Q: What does LDA give for Sr4Bi3 [I-43d] (remark: doubtful)?
A: The D(E) averaged from about 0.4 eV below to about 0.4 eV above E_F is 0.544 states/eV per atom.

Task: estimate the PBEsol result for HfVO4 [P21/c] (uniaxial strain ∥ [010]: -1.6%).
Answer: mean atomic volume 10.9 Å³ per atom

Q: What does PBEsol give for Ag2FBr [Amm2] (under 8 GPa)?
A: The mean atomic volume is 16.4 Å³ per atom.

Task: estimate the LDA result for ScPb2BiO6 [Fm-3m] (remark: doubtful: it includes the strain energy of another functional's geometry).
Answer: heat of formation -1.68 eV per atom

Task: estimate the PBEsol result for iridium.
Answer: D(E) averaged from about 0.2 eV below to about 0.2 eV above E_F 0.942 states/eV per atom and average electron speed at the Fermi level 7.737 10⁵ m/s

Q: What does MACE-MPA-0 (machine-learned potential) give for Zr4CoNi3Si4 [Pm]?
A: The mean atomic volume is 15.1 Å³ per atom.

Q: What does LAK give for ordered In0.4Al0.6As [R3m] (+1% equibiaxial strain in (0001))?
A: The mean atomic volume is 26.4 Å³ per atom.

Task: estimate the PBE+D2 result for a sheet of H2MnO2 (-1% biaxial strain in its plane).
Answer: net magnetic moment μ 1.00 Bohr magnetons per atom

Task: estimate the PBEsol result for double perovskite Ba2FeWO6 [Fm-3m].
Answer: unit-cell edge length a 8.077 Å, D_calc 7.694 g cm⁻³ and average nearest-neighbor distance ⟨d_NN⟩ 2.143 Å
When it is measured, a = 8.135 Å (diffraction).

Q: What does HSE06 give for T-yttrium tantalate [I41/a]?
A: The calculated electronic band gap is 5.94 eV.
Measurements on YTaO4 (phase not stated) find an optical gap of 5.1 eV (absorbance spectrum).

Task: estimate the PET-OMAD-S+D3(BJ) (machine-learned potential) result for Ba2STe [R-3m] (-0.75% biaxial strain in the (0001) plane).
Answer: mean atomic volume 34.8 Å³ per atom

Q: What does HSE06 give for Ca2ZrTiO6 [Fm-3m]?
A: The calculated electronic band gap is 4.02 eV.

Q: What does WC give for silver indium tungstate [P2/c] (-2.4% equibiaxial strain in (001))?
A: The calculated electronic band gap is 1.78 eV.
Experimentally, AgInW2O8 (P2/c) has a band gap of 3.12 eV (nanostructure, UV-vis diffuse reflectance).

Task: estimate the MACE-MPA-0+D3(BJ) (machine-learned potential) result for ScGaN2 [R-3m].
Answer: mean atomic volume 10.3 Å³ per atom

Q: What does r²SCAN give for TiWRu2 [P4/mmm]?
A: The calculated electronic band gap is 0.00 eV.

Task: estimate the PET-OMat-S (machine-learned potential) result for an isolated sheet of VSnSe4 (ε_biax = -0.75% in plane).
Answer: ΔE vs. the undeformed cell 0.972 meV per atom and mean in-plane 2D stress (positive = tensile) -0.534 N/m